{"formula": "Co3NiSi8", "sg": "I4/mmm", "case": "neutral Ni interstitial, 24-atom cell, from the pure elements", "xc": "LDA", "energy of formation [eV]": 0.0}
{"formula": "orthorhombic germanium(II) selenide", "case": "2D sheet, layer count 2", "observed": "GeSe (Pnma): band gap 1.26 eV (nanostructure, 4 layers, diffuse reflectance)", "xc": "LDA", "calculated VBM–CBM gap [eV]": 1.0}
{"formula": "lanthanum monosulphide", "sg": "I4/mmm", "xc": "PBE", "electronic density of states near the Fermi level (within about 0.4 eV) [states/eV per atom]": 0.544, "highest zone-center phonon frequency of the computed cell [cm-1]": 251.9}
{"formula": "MnP-type palladium monosilicide", "sg": "Pnma", "case": "(100) surface plane, film 5.6 angstroms in thickness", "xc": "PBEsol", "electronic density of states near the Fermi level (within about 0.2 eV) [states/eV per atom]": 0.474}
{"formula": "ordered BaI1.75Cl0.25", "sg": "Pm", "xc": "PBEsol", "electron effective mass m* [mₑ]": 0.56}
{"formula": "vacancy-ordered double perovskite rubidium hexabromoplatinate(IV)", "case": "neutral bromine self-interstitial (Br_i), 36-atom supercell", "xc": "PBE0", "calculated largest energy gap near the Fermi level [eV]": 1.493, "calculated ε(lowest unoccupied) − ε(highest occupied) [eV]": 1.004, "net μ_spin per cell [μ_B]": 1, "maximum spin magnetic moment on a single atom [μ_B]": 0.341}
{"formula": "BiI6Sb", "sg": "P312", "xc": "MACE-MPA-0+D3(BJ) (machine-learned potential)", "mean atomic volume [Å3/atom]": 42}
{"formula": "GeSb2Se2SnTe3", "sg": "Cm", "xc": "PBEsol", "enthalpy of formation [eV/atom]": -0.2}
{"formula": "LuNi4Sn", "sg": "F-43m", "case": "neutral lutetium monovacancy (V_Lu), 24-atom supercell", "xc": "LAK", "electronic density of states near the Fermi level (within about 0.4 eV) [states/eV per atom]": 0.841}
{"formula": "Ni3Zn", "sg": "Pm-3m", "xc": "PBEsol", "electronic density of states near the Fermi level (within about 0.4 eV) [states/eV per atom]": 1.231, "spin polarisation near the Fermi level [%]": -34.51, "maximum spin magnetic moment on a single atom [μ_B]": 0.421}
{"formula": "Fe5B2Si", "sg": "I4/mcm", "case": "Mn substituting for Fe (4-fold site), 10% Mn", "xc": "LDA", "cell length a [angstrom]": 5.419, "lattice parameter c [angstrom]": 9.828, "avg. dopant–NN distance (4 neighbors) [angstrom]": 2.161, "relative variation of the volume per atom [%]": -0.333}
{"formula": "Cd3O12Se4Zn", "sg": "P-1", "xc": "PBEsol", "mean atomic volume [Å3/atom]": 13}
{"formula": "wurtzite aluminium nitride", "sg": "P63mc", "case": "(10-10) surface plane, film 10.8 angstroms in thickness", "observed": "AlN (P63mc): ionisation energy 9.5 eV (air-exposed epitaxial film, unchanged after sputter and anneal, synchrotron ARUPS)", "xc": "r2SCAN", "ionisation energy [eV]": 5.9}
{"formula": "O4SnTi", "sg": "Pmn21", "case": "neutral tin monovacancy (V_Sn), 24 atoms per supercell, pure elements as reference", "xc": "PBEsol", "energy of formation [eV]": 11.5}
{"formula": "ordered Si0.5Ge0.5", "sg": "P63mc", "case": "antimony substituting for silicon (Sb_Si) (site 2 of 2), 1/16 substitution", "xc": "AM05", "remark": "doubtful: it includes the strain energy of another functional's geometry", "substitutional energy [eV]": 0.9}
{"formula": "PtSeTe", "sg": "P3m1", "case": "(11-20) surface, 5.9 Å film", "xc": "PBE", "remark": "doubtful: it includes the strain energy of another functional's geometry", "surface energy per unit area [J/m^2]": 0.7}
{"formula": "CrSe2Ti", "sg": "P-3m1", "case": "(11-20) surface plane, film 7.1 angstroms in thickness", "xc": "PBE", "net magnetization [Bohr magnetons per atom]": 1.0}
{"formula": "NbO5Ta", "sg": "Cm", "case": "neutral tantalum monovacancy (V_Ta), 28 atoms per supercell, pure elements as reference", "xc": "MACE-MPA-0 (machine-learned potential)", "energy of formation [eV]": 13.0}
{"formula": "rhombohedral diindium trioxide", "case": "germanium substituting for indium (Ge_In), 25% Ge-doped", "observed": "undoped In2O3 (corundum (α), R-3c): optical gap 3.7 eV", "xc": "PBE", "calculated largest energy gap near the Fermi level [eV]": 0.361, "calculated ε(lowest unoccupied) − ε(highest occupied) [eV]": 0.000}
{"formula": "AgI4In", "sg": "P2/m", "xc": "PBE+D3(BJ)", "lowest q = 0 optical phonon frequency ν_opt (minus sign if imaginary) [cm-1]": 36.20}
{"formula": "calcium boride", "sg": "Pm-3m", "case": "hafnium substituting for calcium (Hf_Ca), 1/8 substitution", "xc": "PBE", "cell length a [angstrom]": 4.138, "avg. dopant–NN distance (24 neighbors) [angstrom]": 3.101, "relative variation of the volume per atom [%]": -0.680}
{"formula": "dimanganese arsenide", "case": "(100) thin film, roughly 7 Å in thickness, outermost Mn sites occupied by Cu", "xc": "PBEsol", "net magnetization [Bohr magnetons per atom]": 1.3}
{"formula": "Mo3S8Ta", "sg": "Pmm2", "case": "neutral molybdenum monovacancy (V_Mo) (site 3 of 3), 24-atom supercell", "xc": "PBE+D3(BJ)", "electronic density of states near the Fermi level (within about 0.4 eV) [states/eV per atom]": 0.259}
{"formula": "wurtzite gallium monoarsenide", "sg": "P63mc", "case": "(10-10) surface plane, film 13.8 angstroms in thickness", "observed": "GaAs (F-43m): electron affinity 4.2 eV (before surface band bending, p-type)", "xc": "PBE", "electron affinity [eV]": 4.0}
{"formula": "ordered W0.5Mo0.5Se2", "sg": "C2/m", "case": "2D sheet, layer count 2", "observed": "bulk W0.5Mo0.5Se2 (alloy, P63/mmc): smallest direct gap 1.6 eV (80 K, reflectance)", "xc": "HSE06@PBE", "calculated smallest valence-to-conduction band gap at the same k-point [eV]": 1.819}
{"formula": "ordered ZnS0.5Se0.5", "sg": "R3m", "case": "(11-20) surface plane, film 7.8 angstroms in thickness", "xc": "PBE+D3(BJ)", "electron affinity [eV]": 3.6}
{"formula": "NiPtZn2", "sg": "Pmmm", "xc": "PET-OMat-S (machine-learned potential)", "G_VRH [GPa]": 62.18, "Young's modulus (Voigt–Reuss–Hill average) [GPa]": 164.9}
{"formula": "Bi2SeTe2", "sg": "R3m", "case": "neutral bismuth monovacancy (V_Bi) (next to 6 Te), 35-atom supercell", "observed": "undoped Bi2SeTe2 (R-3m): band gap 0.3 eV", "xc": "PBE+D3(BJ)", "calculated largest energy gap near the Fermi level [eV]": 0.602, "calculated ε(lowest unoccupied) − ε(highest occupied) [eV]": 0.000}
{"formula": "AlGeKO4", "sg": "P31c", "case": "gallium substituting for germanium (Ga_Ge), 1/6 substitution", "xc": "LDA", "remark": "doubtful: it includes the strain energy of another functional's geometry", "substitutional energy [eV]": 2.6}
{"formula": "CLi", "sg": "Immm", "case": "neutral lithium on the carbon site (Li_C), C-rich limit, 32-atom supercell", "xc": "revPBE+D3(BJ)", "remark": "doubtful: it includes the strain energy of another functional's geometry", "energy of formation [eV]": 3.8}
{"formula": "ScInGa2O6", "sg": "R3", "xc": "rSCAN", "remark": "doubtful: it includes the strain energy of another functional's geometry", "excess enthalpy over a mechanical mixture of R3 ScIn3O6 and R3 ScGa3O6 [meV per atom]": 9.745}
{"formula": "dimanganese antimonide", "sg": "P4/nmm", "observed": "saturation moment per atom 0.624 μB", "xc": "LDA", "remark": "not the ground state", "net magnetization [Bohr magnetons per atom]": 1.5}